Computed values

V2Mn [I4/mmm, No. 139], -1% isotropic strain within the (110) plane; DFT-PBEsol; frequency of the lowest Γ-point optical mode (negative values denote imaginary frequencies) 227.3 1/cm
InGaB3Sb5 [Cm]; MACE-MPA-0 (machine-learned potential); volume 23.2 A^3/atom
Cs2BaH4 [I4/mmm]; DFT-PBEsol; frequency of the lowest Γ-point optical mode (negative values denote imaginary frequencies) -195.6 1/cm; mean high-frequency relative permittivity 3.311; n∞ (orientational average) 1.820; optical birefringence (extraordinary minus ordinary) 0.035
AgCu [Pm-3m], on the lattice of PdCu; DFT-HSE06; average DOS within approximately ±0.2 eV of the Fermi level 0.256 states/eV per atom; mean carrier speed at the Fermi energy 12.08 10⁵ m/s
AlBiO4 [Cmcm, No. 63]; SCAN0; calculated bandgap energy 2.86 eV
Ba3Lu4O9 [R32]; HISS+SOC; calculated minimum direct band gap 5.436 eV [lab value: Ba3Lu4O9 (R3): band gap 5.64 eV (powder, diffuse reflectance)]
In5As4Sb [R3m], at 2 GPa; DFT-r2SCAN (remark: without LO-TO splitting); highest-frequency Γ mode without LO–TO splitting 232 1/cm
ordered Sc0.25In0.5Al0.25N [Amm2, No. 38]; PBEsol on HSE06 bands + spin-orbit coupling; isotropically averaged electron mobility μe at room temperature 990.0 cm² V⁻¹ s⁻¹; one-third of the trace of the hole mobility tensor at room temperature 18.35 cm² V⁻¹ s⁻¹